DFT results

- TaPt$_{5}$ (P$\bar{6}$2m): PBEsol mean atomic volume 15.3 Å^3/atom
- NiPt3 (P4/mmm): PBEsol (remark: not the ground state) DOS near E$_{F}$ (about ±0.2 eV) 1.612 states/eV per atom, mean Fermi velocity ⟨v$_{F}$⟩ 3.188 10⁵ m/s, spin polarization near E$_{F}$ -17.03 %, largest local spin magnetic moment μ$_{spin}$ 0.662 μB, μ$_{orb}$ of the most magnetic element 0.011 μB
- Cu$_{2}$SnS$_{2}$Te (Imm2): HSE06 calculated minimum direct band gap 0.818 eV
- carbon disulphide (Pbcn), P = 1 GPa: r²SCAN+D3(BJ) (remark: doubtful) effective mass of electrons 1.14 m_0
- MnCoF$_{6}$ (R$\bar{3}$): HSE06 calculated minimum direct band gap 2.341 eV, largest local spin magnetic moment μ$_{spin}$ 2.751 μB
- LuNbO4 (I41/amd): PBEsol bulk modulus 143 GPa
- MgCdHgSe$_{3}$ (C222$_{1}$): PET-MAD-S 1.6+D3(BJ) (machine-learned potential) min. optical phonon freq. at Γ (imag. as negative) 15.93 cm⁻¹
- Pt$_{7}$AuSn (Imm2): PBEsol mean atomic volume 15.7 Å^3/atom
- Nb$_{2}$RhCo$_{3}$ (R$\bar{3}$m): mBEEF (remark: doubtful: the average over energy may be far from the value at the Fermi level itself, and can even change the other way) DOS near E$_{F}$ (about ±0.2 eV) 1.452 states/eV per atom
- Sr$_{3}$In$_{2}$O$_{4}$Te$_{2}$ (R$\bar{3}$m), P = 4.5 GPa: rVV10 lattice constant a 3.618 Å, length of lattice vector c 56.55 Å, density ρ 6.309 g/cm3, average nearest-neighbor distance 2.653 Å, shortest Sr–neighbor distance in the first coordination shell 2.521 Å, maximum first-shell Sr–neighbour separation r$_{max}$ 2.559 Å
- cinnabar cadmium telluride (P3$_{1}$21), [11$\bar{2}$0], [1$\bar{1}$00] shear strain component = +4.5%: r2SCAN calculated minimum direct band gap 0.695 eV [expt.: unstrained CdTe (F-43m): band gap 1.44 eV]
- CaFeRhP$_{2}$ (F222), F222 ordered phase: r2SCAN DOS near E$_{F}$ (about ±0.4 eV) 0.451 states/eV per atom, energy relative to the I$\bar{4}$m2 ordering -28.31 meV atom⁻¹
- monoclinic K2Zn2STeSe (#8): MACE-MPA-0 (machine-learned potential) mean atomic volume 29.1 Å^3/atom
- UCo$_{2}$Ge$_{2}$ (I4/mmm), (001) in-plane biaxial strain of +2.4%, no out-of-plane cell relaxation: SevenNet-l3i5 (machine-learned potential) min. optical phonon freq. at Γ (imag. as negative) 42.39 cm⁻¹
- C$_{10}$H$_{8}$N$_{2}$S (P$\bar{1}$): HSE06+D3(BJ) calculated minimum direct band gap 4.250 eV, harmonic mean of the directional hole effective masses 3.216 m_0
- TiNb2Si2 (P4/mbm), -2.25% biaxial strain in the (001) plane, other dimensions held: PBEsol DOS near E$_{F}$ (about ±0.2 eV) 0.269 states/eV per atom, strain energy E$_{s}$ 24.12 meV atom⁻¹, average in-plane normal stress (+ tensile, − compressive) -11.81 GPa
- MnPt$_{2}$Al (Cmmm): PBEsol (remark: not the ground state) min. optical phonon freq. at Γ (imag. as negative) 32.09 cm⁻¹
- CsLaCdSe3 (Cmcm), on the lattice of CsLaCdTe3: vdW-DF2 calculated minimum direct band gap 1.738 eV
- GaAl$_{5}$P$_{6}$ (P31m), uniaxial [11$\bar{2}$0] strain of +1%, laterally clamped: PBEsol strain energy E$_{s}$ 0.922 meV atom⁻¹, σ$_{uniaxial}$ (tensile > 0) 1.510 GPa
- Lu$_{2}$ZnPtO$_{6}$ (C2/m), using the La$_{2}$ZnPtO$_{6}$ cell parameters: HSE06 average nearest-neighbor distance 2.092 Å, avg. NN distance at the Lu site (5 neighbors) 2.282 Å
- SeOCl$_{2}$ (P2$_{1}$/m), P = 2 GPa: rev-vdW-DF2 E$_{onset}$ (α = 10 μm⁻¹) 2.902 eV, reflectance R at λ = 589 nm 22.40 %, refractive index n (λ = 589 nm) 2.797, k at 589 nm 0.000, refractive index n (λ = 193 nm) 1.489, k at 193 nm 0.508
- Ruddlesden-Popper barium orthostannate (I4/mmm), [110], [001] shear strain component = +4.5%: PET-MAD-S 1.6 (machine-learned potential) strain energy E$_{s}$ 5.163 meV atom⁻¹, shear stress 2.269 GPa
- KNaSr$_{2}$Cl$_{6}$ (R3), (10$\bar{1}$0) in-plane biaxial strain of -2.4%: OFR2 (remark: doubtful) harmonic mean of the directional hole effective masses 1.667 m_0
- CrRuP (Pnma), +2.4% biaxial strain in the (001) plane: HLE16 largest local spin magnetic moment μ$_{spin}$ 4.043 μB
- Ga$_{3}$PAsSb (P3m1): HSE06 calculated minimum direct band gap 0.312 eV
- Mg2GeTe4 (I-42m), on the lattice of Mg2SiTe4: r2SCAN bulk modulus 26 GPa
- LiCoSi$_{2}$O$_{6}$ (R3): vdW-DF2 calculated energy band gap 1.95 eV
- NaCaSbCl$_{6}$ (P312): PBEsol (remark: doubtful) harmonic mean of the directional hole effective masses 1.609 m_0
- Tl3GaAlSb5 (Imm2), -0.8% biaxial strain in the (010) plane: r2SCAN maximum first-shell Ga–neighbour separation r$_{max}$ 2.705 Å, out-of-plane strain normal to (010) 0.582 %
- MgSnB4 (P6/mmm): RPA@r²SCAN ΔE$_{f}$ 0.23 eV/atom
- chalcopyrite magnesium silicon nitride, (001) in-plane biaxial strain of +2.4%: PBEsol mean atomic volume 10.7 Å^3/atom
- Ti$_{2}$FePdAs$_{2}$ (I$\bar{4}$2d), P = 2.5 GPa: r2SCAN mean atomic volume 15.7 Å^3/atom